Calculated properties

MoPt2-type VPt2 (space group Immm) / MACE-MPA-0 (a learned potential that was trained on PBE), at its own relaxed structure and not DFT's / volume: 14.7 A^3/atom [expt.: volume 14.39 Å³/atom (diffraction)]
Fe2(SeO3)3 (space group P63/m) / r2SCAN meta-GGA / volume: 14.3 A^3/atom [expt.: volume 14.04 Å³/atom (293 K, diffraction)]
cubic sodium chlorate / PBE+D3 / volume: 14.3 A^3/atom [expt.: volume 14.24 Å³/atom (diffraction)]
orthorhombic BaV2O5(SeO3) (space group Pnma) / PBE+D3 / volume: 14.2 A^3/atom [expt.: volume 14.02 Å³/atom (296 K, diffraction)]
marcasite-type RuAs2 (space group Pnnm) / BLYP / volume: 18.3 A^3/atom [expt.: volume 16.61 Å³/atom (diffraction)]
wurtz-kesterite Li2ZnSnSe4 / PBE0 / volume: 24.9 A^3/atom [expt.: volume 24.45 Å³/atom (296 K, diffraction)]
W (space group Im-3m) / revPBE+D3 / volume: 15.6 A^3/atom [expt.: volume 15.85 Å³/atom (298 K, diffraction)]
monoclinic InSb2Se4Br (space group C2/m) / r2SCAN meta-GGA / volume: 28.8 A^3/atom [expt.: volume 27.35 Å³/atom (293 K, diffraction)]